DFT results

Formula & Symmetry & Case & Functional & Result & measured \\
\hline
orthorhombic CsSmCdSe3 & #63 & - & r2SCAN+rVV10 & volume per atom 31.8 Å3/atom & volume 31.66 Å³/atom (153 K, diffraction) \\
β-beryllium oxide & - & T = 600 K & DFT (r2SCAN) & phonon frequency below which 50% of the heat is carried 280 cm⁻¹; phonon frequency below which 90% of the heat is carried 502 cm⁻¹ & - \\